When SnPtS₃Te in P3m1, trigonal is calculated with r2SCAN+rVV10, the volume is 23.0 Å³/atom. We ran r2SCAN+rVV10 on HfMoSeTe3 in P-6m2 and found that its volume is 26.8 Å³/atom. We ran DFT (r2SCAN) on Ru₃Te₂ in R32, rhombohedral and found that its volume is 19.6 Å³/atom. We ran MACE-MPA-0 (machine-learned potential) on wurtzite BeO and found that its volume is 7.1 Å³/atom. In the lab, it shows a volume of 6.90 Å³/atom (diffraction). When CaCuTe₂ in P4/mmm, tetragonal is calculated with MACE-MPA-0 (machine-learned potential), the volume is 27.6 Å³/atom. When UCd₂O₅ in C2/c, monoclinic (+1% (001) biaxial strain) is calculated with DFT (PBEsol), the volume is 14.5 Å³/atom. When Nb₄W₅ in I4/mmm, tetragonal is calculated with r2SCAN+D3(BJ)+SOC, the volume is 16.5 Å³/atom. We ran DFT (PBEsol) on In₂Si₂O₇ in C2/m, monoclinic and found that its volume is 12.1 Å³/atom. In the lab, it shows a volume of 11.89 Å³/atom (300 K, diffraction). We ran DFT (r2SCAN) on PtTe in P6₃/mmc, hexagonal and found that its volume is 21.9 Å³/atom. Experimentally, it has a volume of 19.93 Å³/atom (diffraction). When Mo₃Pt₄Co in Cmm2, orthorhombic is calculated with rVV10, the volume is 15.5 Å³/atom. When theta-Al₂Cu is calculated with EAM (force field), the volume is 15.8 Å³/atom. Experiment gives it a volume of 14.96 Å³/atom (diffraction). When TiPdGe in P-62m, hexagonal (+1.6% axial strain in the [0001] direction) is calculated with DFT (PBEsol), the volume is 15.3 Å³/atom. As measured, unstrained TiPdGe (P-62m) has a volume of 15.52 Å³/atom (293 K, diffraction). We ran GFN1-xTB (tight binding) on Ge3Sn8C in P3m1 (-1.5% biaxial strain in the (0001) plane) and found that its volume is 26.8 Å³/atom. When MgPd₄Zn₂Ga in Cmmm, orthorhombic (pressure: 8 GPa) is calculated with DFT (PBEsol), the volume is 13.6 Å³/atom. We ran PET-OMat-S (machine-learned potential) on NaCrS₂ in P-3m1, trigonal and found that its volume is 18.2 Å³/atom. As measured, NaCrS2 (R-3m) has a volume of 17.77 Å³/atom (300 K, diffraction). When ordered Bi₂S₁.₅Te₁.₅ in Cm, monoclinic (+3% (0001) biaxial strain) is calculated with rev-vdW-DF2 (remark: doubtful: it relaxed to a cell whose proportions differ from the given one's by over 8%), the volume is 30.8 Å³/atom.